Computed values

Boltzmann equation in r2SCAN+rVV10, with Se's mass set to 45.9 predicts that MgZn2Se3 (Imm2) (temperature: 300, mass of: Se, mass: 45.9) has a coherence fraction κC/(κP + κC) at room temperature from r2SCAN BTE calculations with one element's mass modified of 0.84 %, a r2SCAN BTE 4ph share of heat-carrying phonon scattering at room temperature with mass substitution on one element of 12.1 %, a phonon mean free path at 50% cumulative lattice thermal conductivity at room temperature (BTE, r2SCAN, one element's mass changed) of 226.5 nm, a lattice thermal conductivity along the a axis at room temperature from the Boltzmann transport equation in r2SCAN with the atomic mass of one element changed of 14.20 W/(m K), a κL along b at room temperature (r2SCAN, phonon BTE, modified mass for one element) of 11.82 W/(m K) and a c-axis lattice thermal conductivity at room temperature from the Boltzmann transport equation in r2SCAN with the atomic mass of one element altered of 12.01 W/(m K).
DFT-HSE06 predicts that RbInW2O8 (P-3m1) has a formation energy from the elements of -2.09 eV/atom.
DFT-r2SCAN gives an ordered CdTe0.25S0.75(11-23) slab (R3m) a specific surface energy of 0.45 J m⁻².
r2SCANh gives ordered Mg0.5Hg0.5Te (R3m) a static k value of 12.7.
Boltzmann equation in the hybrid HSE06, with Mg's mass set to 175 gives MgNi4O8 (R-3m) (temperature: 300, mass of: Mg, mass: 175.0) (remark: without scattering by spins, k-mesh untested) a lattice thermal conductivity along the b axis at room temperature from the Boltzmann transport equation in HSE06 with the atomic mass of one element changed of 24.43 W/(m K) and a c-axis κL at room temperature (HSE06, phonon BTE, one element's mass modified) of 7.23 W/(m K).
DFT-r2SCAN gives a NiCu3(111) slab (Pm-3m) (no spin) a work function φ of 4.89 eV.
DFT-HSE06 gives Ca2In2Se5 (P-3m1) a computed bandgap of 1.02 eV.
DFT-r2SCAN predicts that BaInGeH (P3m1) has a bulk modulus B0 of 43 GPa.
r2SCAN+rVV10 gives Sb3TeSe3 (I-43m) a ρ of 5.93 g cm⁻³, a decomposition energy ΔEd (compound minus competing phases) of 90 meV/atom, an E_coh of 2.86 eV/atom and a total DOS at the Fermi energy of 0.31 per eV per atom.
DFT-r2SCAN gives HfZrN (P3m1) an a* minus b* in the CIE L*a*b* colour space of -3.7.
Measurements on ZrS3 (P21/m) find a formation enthalpy of -619.8 kJ/mol (powder, assessed value from Chemical Thermodynamics of Zirconium). rev-vdW-DF2 predicts that ZrS3 (P21/m) has a formation energy from the elements of -1.33 eV/atom.
DFT-r2SCAN predicts that a CeOs2Si2(001) slab (I4/mmm) has a specific surface energy of 1.59 J m⁻².
DFT-r2SCAN predicts that D019 Fe3Ge (P63/mmc) has a bulk modulus B0 of 141 GPa.
DFT-r2SCAN gives the (101) surface of LaZnPO (P4/nmm) a specific surface energy of 0.89 J m⁻².
Meep, on r2SCAN gives Ta5Ge3B (P63/mcm) a wire grid polarizer contrast ratio at 365 nm of 32.1 dB and a wire-grid polarizer transmittance at 365 nm of 65 %.
the Bethe-Salpeter equation for an X-ray absorption spectrum (on r2SCAN's bands) predicts that 6H-carborundum has a X-ray absorption cross section at the first maximum of the carbon K edge from the Bethe–Salpeter equation of 2.00 Mb.
phonons alone in r2SCAN, at 300 K gives Y4Zn3Al (Pmmm) an electron mean free path λ at room temperature (r2SCAN, with any SOC correction) of 4.5 nm and a phonon-limited electrical resistivity at room temperature (r2SCAN, including any spin-orbit correction) of 39.78 μΩ-cm.
B3LYP predicts that Zn2GeS4 (I-42m) has a static k value of 8.4.
DFT-r2SCAN predicts that CaFe2O4-type BaDy2O4 (remark: 4f moments left out) has a net magnetization of 0.00 μB per atom.
r2SCAN+rVV10 gives CaAl2Si2-type BaMg2As2 a formation energy from the elements of -1.15 eV/atom.
rev-vdW-DF2 gives Mg2Ga2SeS4 (P-3m1) a ρ of 3.48 g cm⁻³ and a decomposition energy ΔEd (compound minus competing phases) of 42 meV/atom.
r2SCAN, from the optical spectrum predicts that Sc3Sb2Se (C2/m) has a Drude plasma energy ħω_p of 3.69 eV.
DFT-r2SCAN predicts that BaCuScS3 (Cmcm) has a bulk modulus B0 of 65 GPa.
Boltzmann equation in r2SCAN, with Zr's mass set to 175 gives Lu2ZrO5 (Cmcm) (temperature: 300, mass of: Zr, mass: 175.0) a coherence fraction κC/(κP + κC) at room temperature from r2SCAN BTE calculations with one element's mass modified of 2.96 %, a r2SCAN BTE 4ph share of heat-carrying phonon scattering at room temperature with mass substitution on one element of 6.2 %, a phonon mean free path at 50% cumulative lattice thermal conductivity at room temperature (BTE, r2SCAN, one element's mass changed) of 64.1 nm, a lattice thermal conductivity along the a axis at room temperature from the Boltzmann transport equation in r2SCAN with the atomic mass of one element changed of 12.21 W/(m K), a κL along b at room temperature (r2SCAN, phonon BTE, modified mass for one element) of 8.38 W/(m K) and a c-axis lattice thermal conductivity at room temperature from the Boltzmann transport equation in r2SCAN with the atomic mass of one element altered of 13.87 W/(m K).